First-principles data

The (10-10) face of Ba2Pt3Zn6 intermetallic (#189) (6.8 Å thick) was studied in r2SCAN+SOC, where its work function φ equals 2.66 eV.

Within r2SCAN, a (0001)-oriented Te surface (#152) (7.9 Å thick) (remark: doubtful) is found to have a work function φ of 4.77 eV. Measurements on Te (hexagonal, P3121) find a work function of 4.95 eV.

The neutral Va_Sc defect in LaScPd6 intermetallic (#123) (pure-element reservoirs, 32-atom supercell) was studied in rVV10 (remark: doubtful: it includes the strain energy of another functional's geometry), where its formation energy equals 4.57 eV.

Within r2SCAN, scandium iron germanide (ScFeGe) (#129) is found to have an average DOS within approximately ±0.4 eV of the Fermi level of 0.556 states/eV per atom, a spin polarization ratio near the Fermi energy of -39.66 % and a largest on-site spin moment of 2.918 Bohr magnetons. In the lab, ScFeGe (hexagonal Fe2P-type, P-62m) shows an ordered moment of 0.53 μB (single crystal, for Fe, 4 K, single-crystal neutron diffraction).

The Si_P defect (next to 4 Al) in ordered In0.4Al0.6P0.4As0.6 (#8) (1 out of 6) was studied in r2SCAN (remark: doubtful), where its substitution energy equals 2.32 eV.

Within rMS-RPBEl, a two-dimensional (2D) nanosheet of ordered InTe0.5Se0.5 (#164) (1 ML) (remark: doubtful: it includes the strain energy of another functional's geometry) is found to have a heat of formation of -0.41 eV per atom.

The neutral Hf_Sn defect in a sheet of hafnium tin platinum selenide (HfSnPtSe6) (calculated in a cell of 36 atoms) was studied in HSE06, where its VBM depth below vacuum equals 6.23 eV.

Within r2SCAN+D3(BJ), the (11-20) face of magnesium zinc oxide (MgZn2O3) (#164) (4.5 Å thick) is found to have a VBM depth below vacuum of 4.56 eV.

The neutral Va_Al defect in LaAlGeO5 (#15) (calculated in a cell of 48 atoms) was studied in CAM-B3LYP, where its calculated electronic gap between occupied and empty levels equals 2.475 eV, its total spin moment per cell equals 3 Bohr magnetons and its largest on-site spin moment equals 0.708 Bohr magnetons.

Within TASK, francium sodium silver sulfide (Fr2NaAgS2) (#12) is found to have a m_e* of 0.44 m0.

Within HSE06, the (11-20) surface of Pb2CdSnSe4 (R3m) (4.2 Å film) is found to have a surface energy γ of 0.11 J/m^2.

Within optB88-vdW, a two-dimensional (2D) nanosheet of indium bismuth sulfide (InBiS) (#12) (5-layer) is found to have a VBM depth below vacuum of 4.98 eV.